PBEsol run on orthorhombic ZrTiC in Pmmn finished: formation energy = -0.66 eV/atom
PBEsol run on hexagonal Y₂ZrAl₆ in P6/mmm finished: formation energy = -0.49 eV/atom
r2SCAN run on monoclinic Al₂BNP₂ in Cm finished: formation energy = -0.67 eV/atom
r2SCAN run on tetragonal Er₂BiS₂ in I4/mmm (remark: doubtful) finished: formation energy = -1.50 eV/atom
HSE06 run on tetragonal SrAg₂GaS₄ in I4̄2m (remark: doubtful: it includes the strain energy of another functional's geometry) finished: formation energy = -0.87 eV/atom
MACE-MPA-0 (machine-learned potential) run on tetragonal NbRuAl₂ in P4/mmm finished: formation energy = -0.50 eV/atom
PET-OMAD-S (machine-learned potential) run on tetragonal ZrZn₂Ga in P4/mmm finished: formation energy = -0.45 eV/atom
HSE06 run on rhombohedral Sn₈SSe₃Te₄ in R3̄m (remark: doubtful: it includes the strain energy of another functional's geometry) finished: formation energy = -0.32 eV/atom
HSE06 run on Ga4AsSb3 in P3m1 (remark: doubtful: it includes the strain energy of another functional's geometry) finished: formation energy = -0.26 eV/atom
rev-vdW-DF2 run on hexagonal AgCN in P6mm finished: formation energy = 0.45 eV/atom [observed: AgCN (R3m): formation enthalpy 146 kJ/mol (298 K, tabulated standard enthalpy)]
HSE06 run on tetragonal Y₂ZnGa₃Al₄ in P4̄m2 finished: formation energy = -0.39 eV/atom
r2SCAN run on monoclinic Sn₅GeSiC₃ in Cm finished: formation energy = 0.68 eV/atom
WC run on tetragonal CaAg₂Se₄ in I4₁/a (remark: doubtful: it includes the strain energy of another functional's geometry) finished: formation energy = -0.49 eV/atom
r2SCAN run on rhombohedral RbGdIn₂I₆ in R3 finished: formation energy = -1.33 eV/atom
PBEsol run on orthorhombic Sc₂TaRu₃Si₃ in Amm2 finished: formation energy = -0.88 eV/atom
HSE06 run on tetragonal LaRh₂Zn₄ in I4/mmm finished: formation energy = -0.46 eV/atom